Simulation summary

[r2SCAN+rVV10] LiBr3·2H2O (P1): average volume per atom = 16.6 Å^3/atom
[r2SCAN+rVV10] Tl3MoO4(HTeO3)·2H2O (P-1): average volume per atom = 14.7 Å^3/atom
[DFT (r2SCAN)] sodium bromite (P2_1/c): average volume per atom = 16.9 Å^3/atom
[DFT (r2SCAN)] LiCuSn4Te5 (I-4): average volume per atom = 29.6 Å^3/atom
[DFT (r2SCAN)] Cs3SbS4 (I-43m): average volume per atom = 37.9 Å^3/atom [measured: Cs3SbS4 (Pnma): volume = 36.21 Å³/atom (298 K, diffraction)]
[DFT (r2SCAN)] barium zinc beryllium oxide BaZnBe2O4 (P-62c): average volume per atom = 12.1 Å^3/atom
[DFT (r2SCAN)] hafnium monoboride (Cmcm): average volume per atom = 12.9 Å^3/atom
[DFT (r2SCAN)] strontium gallium titanium oxide Sr3Ga2TiO8 (Pca2_1): average volume per atom = 12.8 Å^3/atom
[hybrid DFT (HSE06)] silver cadmium iodide AgCdI3 (Cc): average volume per atom = 41.3 Å^3/atom
[DFT (r2SCAN)] thallium strontium oxide Tl2Sr2O3 (R-3m): average volume per atom = 20.2 Å^3/atom
[DFT (r2SCAN)] Ti4GeSiN2 (P-6m2): average volume per atom = 12.6 Å^3/atom
[DFT (r2SCAN)] magnesium hafnium tungsten oxide MgHfWO6 (P312): average volume per atom = 11.3 Å^3/atom